Calculated properties

CdZnMg$_2$S$_3$Se [P4/mmm, No. 123]
functional: PBEsol
volume: 18.5 Å³/atom

KHO [P2$_1$/c, No. 14], Cu$_{i}$ (q = 0) defect, 24-atom cell, μ$_i$ = μ$_i$(pure element)
functional: PBEsol
remark: doubtful: the cell isn't fully relaxed
formation energy: 3.69 eV

IrTaCa (100) surface [P4/nmm, No. 129], thickness t = 4.5 Å
functional: BEEF-vdW
density of states within about 0.2 eV of the Fermi level: 1.370 states/eV per atom

CaNb2O6 [C2/m]
functional: PBEsol
remark: without LO-TO splitting
highest zone-center phonon frequency: 847 cm-1
observed: CaNb2O6 (Pbcn): highest zone-centre phonon 904 cm⁻¹ (powder, FT-Raman at room temperature)

Ga$_6$As$_5$Sb [P3m1, No. 156], V$_{As}$ (q = 0) defect (site 2 of 5), supercell of 36 atoms
functional: r2SCAN
remark: doubtful
net spin moment of the cell: 0.500 μB
largest spin moment on one atom: 0.064 μB

Ag$_2$Sb$_2$SeS$_5$ [Cm, No. 8]
functional: PET-OMat-S (machine-learned potential)
transverse speed of sound in a polycrystal: 1.523 km/s
elastic Debye temperature: 172.9 K

GaSc$_3$O [Cmcm, No. 63]
functional: PBEsol
elastic Debye temperature: 528.8 K

Al$_4$CoRh$_2$ [P4/mmm, No. 123], Al$_{Co}$ (q = 0) defect, supercell of 28 atoms
functional: MS1
density of states within about 0.4 eV of the Fermi level: 0.321 states/eV per atom
spin polarisation near the Fermi level: 15.23 %
net spin moment of the cell: 1.585 μB
largest spin moment on one atom: 1.020 μB

NiAl3 [Pnma], (001) surface, 12.0 Å film
functional: PBEsol
density of states within about 0.2 eV of the Fermi level: 0.343 states/eV per atom

YCo2AlC [Cmcm], Rh substituting for Co, 1 in 12
functional: r2SCAN
lattice constant a: 3.813 Å
lattice constant b: 10.60 Å
lattice constant c: 6.811 Å
mean distance from the doped site to its nearest neighbour: 1.880 Å
change in volume per atom: 1.252 %

Pt$_4$Mo$_5$ (110) surface [I4/mmm, No. 139], thickness t = 17.7 Å
functional: optPBE-vdW
calculated band gap: 0.00 eV

NbPo$_2$H [R3m, No. 160]
functional: rVV10
mean electron effective mass: 0.45 m_e